| Crystal | Space group | Method | Remark | Average volume per atom [Å3/atom] | lab value |
|---|---|---|---|---|---|
| ZnMn$_2$O$_4$ | I4$_1$/amd, No. 141 | rev-vdW-DF2 | - | 10.8 | volume 10.80 Å³/atom (diffraction) |
| brucite Mg(OH)$_2$ | - | revTPSS | - | 8.1 | volume 8.15 Å³/atom (diffraction) |
| Cr2(SO4)3 | R-3 | HSEsol | - | 12.2 | volume 12.30 Å³/atom (diffraction) |
| Y$_3$Ga$_5$O$_{12}$ | Ia$\bar{3}$d, No. 230 | DFT-LDA | - | 11.2 | volume 11.55 Å³/atom (diffraction) |
| CsTi$_3$Bi$_5$ | P6/mmm, No. 191 | BLYP | - | 35.6 | - |
| Cs$_2$CdGe$_3$Se$_8$ | P2$_1$2$_1$2$_1$, No. 19 | optB88-vdW | - | 31.5 | volume 31.10 Å³/atom (293 K, diffraction) |
| Y2C electride | R-3m | DFT-LDA | - | 21.6 | volume 22.71 Å³/atom (diffraction) |
| calcite-type FeCO$_3$ | - | HSE06+D3 | D3 may have made this false | 9.6 | volume 9.75 Å³/atom (diffraction) |